Calculated properties

With PET-OMat-S (machine-learned potential), we obtain for Ta4Nb3C7 (#160) (biaxial ε∥ = -2%, (0001) plane) an elastic strain energy of 14.97 meV per atom and an average in-plane normal stress (+ tensile, − compressive) of -11.08 GPa. Calculations on KCuH3 (I4/mcm) (+3% biaxial strain in the (001) plane) with GGA-PBE yield a volume of 12.8 Å³ per atom. Calculations on a sheet of SnBiInTe4 (+1.5% biaxial strain in its plane) with HSE06@PBE yield a theoretical bandgap of 0.67 eV. With GGA-PBEsol, we obtain for FeRhPdNi (#47) a volume of 12.7 Å³ per atom. Calculations on RuWN2 (#156) with GGA-PBE yield an average DOS within approximately ±0.2 eV of the Fermi level of 0.605 states/eV per atom and an average band velocity magnitude at EF of 3.534 10⁵ m/s. With MACE-MPA-0 (machine-learned potential), we obtain for ordered Ta0.2Nb0.8N (#187) (+2.4% biaxial (11-20) strain at constant perpendicular cell length) an elastic strain energy of 34.69 meV per atom and an average in-plane normal stress (+ tensile, − compressive) of 19.68 GPa. Calculations on MgInAlO4 (#160) (-1% strain applied along the [1-100] axis) with SevenNet-0 (machine-learned potential) yield a volume of 11.5 Å³ per atom. Calculations on Rb2AuInI6 (#123) with GGA-PBE yield a volume of 42.6 Å³ per atom. Calculations on ordered Sn0.5Si1.5GeC (#25) with rSCAN (remark: doubtful: it includes the strain energy of another functional's geometry) yield a ΔEf of 0.38 eV atom⁻¹. Calculations on cubic perovskite LaNiO3 (P = 2 GPa) with GGA-PBE yield an a of 3.821 Å, a ρ of 7.308 g/cm3 and a mean nearest-neighbor separation of 2.069 Å. Measurements on LaNiO3 (perovskite, R-3c) at ambient pressure find a density of 7.212 g/cm³ (from unit-cell volume). With PET-MAD-S 1.6 (machine-learned potential), we obtain for La2Ag4ZnGa (R-3m) a ΔEf of -0.24 eV atom⁻¹. Calculations on SnNbS4 (#156) (with the lattice vectors of SnPtS4) with r²SCAN+D3(BJ) yield an average DOS within approximately ±0.2 eV of the Fermi level of 0.429 states/eV per atom. Calculations on CoCuGeSi (#6) with GGA-PBEsol yield a ΔEf of -0.22 eV atom⁻¹. Calculations on AlSb (F-43m) with optB88-vdW yield a Voigt–Reuss–Hill shear modulus of 30.26 GPa, a VRH Young's modulus of 75.15 GPa, an elastic modulus C11 of 77.09 GPa, an elastic modulus C12 of 34.13 GPa and an elastic modulus C44 of 38.08 GPa. As measured, AlSb (F-43m) has a shear modulus of 32.5 GPa (isotropic average), a Young's modulus of 83 GPa (polycrystal, 298 K), a C11 of 87.69 GPa (zinc blende, 300 K), a C12 of 43.41 GPa (zinc blende, 300 K) and a C44 of 40.76 GPa (zinc blende, 300 K). With PET-MAD-S 1.6 (machine-learned potential), we obtain for ordered Sn0.125Si0.375Ge0.5 (#115) (-0.8% strain applied along the [001] axis) a lowest optical-branch frequency at the BZ center (negative for an imaginary mode) of 60.43 cm⁻¹. Calculations on Ta2AgCu3 (P3m1) with SevenNet-0 (machine-learned potential) (remark: without LO-TO splitting) yield an ω_max(Γ) of 210 cm⁻¹. With PET-OMat-S (machine-learned potential), we obtain for ordered MgS0.5Se0.25Te0.25 (#74) (Imma ordering, 46% unlike pairs) a ΔEf of -1.16 eV atom⁻¹. With SevenNet-0 (machine-learned potential), we obtain for CaLiO2 (#123) an ω_max(Γ) of the simulation cell of 617.1 cm⁻¹. Calculations on SiGe3O8 (Immm) with GGA-PBEsol yield an a of 5.674 Å, a unit cell dimension b of 6.167 Å, a c-axis lattice parameter of 6.188 Å, a ρ of 5.736 g/cm3, a mean nearest-neighbor separation of 1.831 Å and a shortest O–neighbor distance in the first coordination shell of 1.788 Å. With r²SCAN, we obtain for manganese(IV) oxide (MnO2) (#102) a net magnetization of 0.00 Bohr magnetons per atom. With r²SCAN, we obtain for Mg4TiSnO8 (#216) an a of 8.474 Å, a ρ of 4.277 g/cm3, a mean nearest-neighbor separation of 1.946 Å, a shortest Mg–neighbor distance in the first coordination shell of 2.045 Å and a distance from Mg to its farthest first-shell neighbor of 2.111 Å. Calculations on ordered CoNiGe0.5Si1.5 (#6) (+2.4% biaxial (001) strain at constant perpendicular cell length) with PET-OMat-S (machine-learned potential) yield an elastic strain energy of 16.42 meV per atom and an average in-plane normal stress (+ tensile, − compressive) of 8.415 GPa. With GGA-PBEsol, we obtain for B2 RuTa (Pm-3m) a volume of 15.5 Å³ per atom. When it is measured, the volume is 16.19 Å³/atom (diffraction). Calculations on RbInCu2O4 (Amm2) with GGA-PBEsol yield an average DOS within approximately ±0.2 eV of the Fermi level of 0.554 states/eV per atom. Calculations on GaAl3Sb2As2 (Pm) (+2% uniaxial strain along [010], other dimensions held) with r²SCAN yield a mean nearest-neighbor separation of 2.534 Å, a shortest As–neighbor distance in the first coordination shell of 2.473 Å and a distance from As to its farthest first-shell neighbor of 2.535 Å. With GGA-PBEsol, we obtain for RuPt2Ni3Si3 (#38) a ΔEf of -0.63 eV atom⁻¹. Calculations on Ag5NBr2 (#166) (with the lattice vectors of Ag5NI2) with GGA-PBEsol yield an average DOS within approximately ±0.2 eV of the Fermi level of 0.220 states/eV per atom. Calculations on CaMgOS (#160) with MACE-MPA-0+D3(BJ) (machine-learned potential) (remark: doubtful: the cell's symmetry or starting geometry may have kept it from a lower structure) yield a volume of 15.3 Å³ per atom. With PET-MAD-S 1.6 (machine-learned potential), we obtain for Ga2AlN2P (#156) (biaxial ε∥ = +1.5%, (0001) plane) a volume of 13.9 Å³ per atom. With GFN1-xTB (tight binding), we obtain for Ga2AlAs3 (#44) (biaxial ε∥ = +1.6%, (001) plane) (remark: without LO-TO splitting) an ω_max(Γ) of 313 cm⁻¹. With GGA-PBEsol, we obtain for hexagonal perovskite rubidium nickel trichloride (+1% strain applied along the [0001] axis) a largest atomic spin magnetic moment of 1.425 μB. As measured, unstrained RbNiCl3 (P63/mmc) has an ordered moment of 1.6 μB (for Ni, extrapolated to 0 K). Calculations on Ba3ZrTi2O9 (P4mm) (-2.4% biaxial strain in the (001) plane) with CHGNet 0.3.0 (machine-learned potential) yield an elastic strain energy of 7.294 meV per atom and an average in-plane normal stress (+ tensile, − compressive) of -3.042 GPa.